{"compound": "monoclinic KGa(SO4)2", "space_group": "C2/m", "method": "an optimally tuned hybrid (PBE-based, with a spin-orbit correction)", "theoretical difference between the minimum direct gap and the fundamental gap with the optimally tuned hybrid functional [eV]": 0.12}
{"compound": "orthorhombic Ta3GaC", "space_group": "Cmcm", "system": "neon interstitial (Ne(i))", "method": "r2SCAN", "binding energy (BE) of one additional Ne atom [eV]": -6.87, "partial atomic volume of a single added Ne atom [Å^3]": 11.0, "ΔM_tot of the cell on adding one Ne atom [μB]": 0.00}
{"compound": "AlN", "space_group": "F-43m", "system": "start: r²SCAN", "method": "G0W0@r2SCAN", "smallest vertical quasi-particle gap at the G₀W₀ level with an r²SCAN reference [eV]": 6.33, "offset of the smallest direct gap above the band gap in G0W0 starting from r2SCAN [eV]": 0.98, "expt.": "AlN (F-43m): smallest direct gap = 5.93 eV (film, spectroscopic ellipsometry)"}
{"compound": "orthorhombic IrPdB", "space_group": "Fdd2", "method": "r2SCAN", "formation energy from the elements [eV/atom]": -0.31}
{"compound": "monoclinic ZrSeS2", "space_group": "P21/m", "method": "vdW-DF3-opt2", "formation energy from the elements [eV/atom]": -1.22}
{"compound": "monoclinic NaGeSbO5", "space_group": "C2/c", "method": "HSE06", "theoretical minimum vertical gap between the valence and conduction bands [eV]": 4.16, "D_calc [g cm⁻³]": 4.97, "ΔE vs. competing phases [meV/atom]": -23}
{"compound": "tetragonal Ho4SnSe3", "space_group": "I4/mmm", "system": "(100) face", "method": "r2SCAN", "non-dissociative NH3 adsorption energy with the r2SCAN functional [eV]": -1.01}
{"compound": "La4N", "space_group": "Pm-3m", "system": "no spin", "method": "r2SCAN", "V/N [Å3/atom]": 28.8}
{"compound": "orthorhombic YHfZr2N4", "space_group": "Cmmm", "method": "r2SCAN", "bulk modulus [GPa]": 242}
{"compound": "pyrite-type PtN2", "system": "magnesium interstitial (Mg(i))", "method": "r2SCAN", "binding energy (BE) of one additional Mg atom [eV]": -7.09, "voltage on addition of one Mg atom [V]": -3.54, "partial atomic volume of a single added Mg atom [Å^3]": 20.8, "ΔM_tot of the cell on adding one Mg atom [μB]": 1.7}
{"compound": "CuZn2AlO4", "space_group": "Fmm2", "system": "no spin", "method": "r2SCAN", "V/N [Å3/atom]": 11.4}
{"compound": "spiroffite (Mn2Te3O8)", "system": "(001) face", "method": "r2SCAN+rVV10", "γ_surf [J/m^2]": 0.55}
{"compound": "Ta2V3Ru", "space_group": "R-3m", "method": "r2SCAN+rVV10", "elastic shear modulus [GPa]": 97, "elastic modulus (E) [GPa]": 256}
{"compound": "trigonal Ca7Cu16MnS16", "space_group": "P-3m1", "method": "r2SCAN", "elastic shear modulus [GPa]": 38, "elastic modulus (E) [GPa]": 98}
{"compound": "ScZrN2", "space_group": "P4/mmm", "system": "(110) surface", "method": "RPBE", "remark": "on (110), O next to Zr, H to N", "RPBE dissociative adsorption energy of H2O (adjacent fragments) [eV]": -0.56}
{"compound": "rhombohedral PtS", "space_group": "R-3m", "method": "vdW-DF-cx", "D_calc [g cm⁻³]": 10.85, "ΔE vs. competing phases [meV/atom]": 129, "total DOS at the Fermi energy [per eV per atom]": 0.54, "expt.": "PtS (cooperite, tetragonal, P42/mmc): density = 10.04 g/cm³"}